First-principles data

## Co₆Ge₄HfSi₂ [P6̄m2]
LDA results
mass density: 9.289 g/cc
average nearest-neighbor distance ⟨dNN⟩: 2.379 Å
lattice parameter along the a axis: 4.905 Å
lattice parameter c: 7.540 Å
average Hf-site bond length (20 nearest neighbors): 2.960 Å

## ordered Mg₀.₇₅Zn₀.₂₅O [Pm3̄m]
PBE results
static dielectric constant κ: 14

## Ba₂HfO₆Pb [P4/mmm]
r2SCAN results
average electron effective mass: 0.22 m_0

## MgCdSe2 [R3m], +1% biaxial strain in the (10-10) plane, other dimensions held
r2SCAN results
strain energy per atom: 1.932 meV atom⁻¹
⟨σ∥⟩ (tension positive): 1.097 GPa

## IrCoSi2 [P21]
MACE-MPA-0+D3(BJ) (machine-learned potential) results
V/N: 12 Å³/atom

## double perovskite BiCl₆Cs₂Cu
HSE06 results
computed minimum direct band gap: 3.128 eV

## Ba₂NbO₆Sb [Amm2], at p = 7.5 GPa
PBEsol results
V/N: 14 Å³/atom

## hydrogen [Cmmm], sheared by +0.75% between the [010] and [100] axes
LDA results
remark: doubtful: this method may have relaxed the cell to another structure than the given one
average electron effective mass: 0.48 m_0

## AgLaO₇Ta₂ [I4̄m2], [110] axis strained uniaxially by -1%
PBEsol results
mh* (harmonic average over directions): 2.036 m_0
strain energy per atom: 0.728 meV atom⁻¹
longitudinal stress in uniaxial tension (+) or compression (−): -1.629 GPa

## Cd3HgS3Se [Pm], +3% uniaxial strain along [001]
PBEsol results
strain energy per atom: 3.273 meV atom⁻¹
longitudinal stress in uniaxial tension (+) or compression (−): 1.471 GPa

## Ti2CN [P4/mmm]
LDA results
density of states within about 0.2 eV of the Fermi energy: 0.302 states/eV per atom
average Fermi velocity: 6.155 10⁵ m/s

## SnGeSb4Te8 [Cm]
r²SCAN+rVV10 results
remark: doubtful: the gap is so narrow that the bands may be crossed or inverted
computed minimum direct band gap: 0.057 eV

## Cd₃Pb₃S₂Se₄ [P4mm], +1.6% biaxial strain parallel to (110)
r2SCAN results
V/N: 26 Å³/atom

## Ba2HfTiO6 [P4/mmm], at 8 GPa
r2SCAN results
average electron effective mass: 0.68 m_0

## H-LaBO3 [P21/m], +2% uniaxial strain along [001], other dimensions held
PBE results
mh* (harmonic average over directions): 1.442 m_0
strain energy per atom: 1.599 meV atom⁻¹
longitudinal stress in uniaxial tension (+) or compression (−): 2.292 GPa

## Al₂GaN₃ [Immm], [100] axis strained uniaxially by +1.6%
HSE06@PBE results
computed bandgap energy: 4.0 eV
measured: Al2GaN3 (alloy, P63mc): band gap 4.87 eV (film, optical transmittance and reflectance)